PET-OMat-S (machine-learned potential) gives In$_2$ZnTeSe$_3$ (No. 8) a cell volume per atom of 30.3 Å3/atom.
DFT (PBEsol) predicts that TiCsICl$_2$ (No. 123) has a cell volume per atom of 29.2 Å3/atom.
DFT (PBEsol) predicts that AlGa$_5$P$_3$As$_3$ (No. 6) has a cell volume per atom of 21.4 Å3/atom.
r²SCAN+SOC gives Bi$_2$Li$_9$Sb (No. 71) a cell volume per atom of 18.3 Å3/atom.
DFT-LDA predicts that Be6Te5Se (Cm) has a cell volume per atom of 20.7 Å3/atom.
DFT (PBEsol) gives Au$_3$La (No. 194) a cell volume per atom of 21.6 Å3/atom.
PET-OMAD-S+D3(BJ) (machine-learned potential) predicts that Sb$_2$S$_3$ (No. 12) has a cell volume per atom of 21.8 Å3/atom. Experimentally, Sb2S3 (Pnma) has a volume of 24.37 Å³/atom (diffraction).
rev-vdW-DF2 gives GeSb$_2$Te$_4$ (No. 160) a cell volume per atom of 31.2 Å3/atom.
DFT (PBEsol) predicts that ordered Ga$_{0.75}$Al$_{0.25}$As$_{0.5}$P$_{0.5}$ (No. 8) has a cell volume per atom of 21.4 Å3/atom.
DFT (PBEsol) gives Hf$_2$LaNaO$_6$ (No. 121) a cell volume per atom of 13.0 Å3/atom.
PET-OMAD-S+D3(BJ) (machine-learned potential) predicts that ZrSSe (No. 156) has a cell volume per atom of 21.5 Å3/atom.
DFT (PBEsol) predicts that LaB3C3 (R3m) has a cell volume per atom of 9.8 Å3/atom.
DFT (PBE) predicts that MoO$_3$ (No. 129) (remark: doubtful) has a cell volume per atom of 14.9 Å3/atom. Experimentally, MoO3 (Pnma) has a volume of 12.68 Å³/atom (diffraction).
SevenNet-0 (machine-learned potential) predicts that MgZnIn4S8 (F-43m) has a cell volume per atom of 22.6 Å3/atom.
DFT (r2SCAN) predicts that Al has a cell volume per atom of 15.9 Å3/atom. In the lab, it shows a volume of 16.41 Å³/atom (diffraction).
SevenNet-0 (machine-learned potential) predicts that Ge2Sb2Se2Te2S (Cm) has a cell volume per atom of 30.1 Å3/atom.
DFT (PBEsol) predicts that Zr$_3$La$_4$O$_{12}$ (No. 148) has a cell volume per atom of 13.5 Å3/atom.
PET-OMAD-S (machine-learned potential) predicts that TaTiSi$_4$ (No. 22) has a cell volume per atom of 14.1 Å3/atom.
DFT (PBEsol) gives RbCs$_5$O$_6$ (No. 44) a cell volume per atom of 24.8 Å3/atom.
PET-MAD-S 1.6 (machine-learned potential) predicts that MoWS$_3$O (No. 38) has a cell volume per atom of 16.2 Å3/atom.
DFT (r2SCAN) gives TaNbP2 (Pc) a cell volume per atom of 15.8 Å3/atom.
PW91 gives zincblende Si$_{0.5}$Ge$_{0.5}$ (No. 216) a cell volume per atom of 22.0 Å3/atom.
AM05 gives InKTe$_2$ (No. 140) a cell volume per atom of 34.9 Å3/atom. As measured, it has a volume of 33.78 Å³/atom (296 K, diffraction).
MACE-MPA-0 (machine-learned potential) predicts that Ir2Se3 (Pbcn) has a cell volume per atom of 19.1 Å3/atom.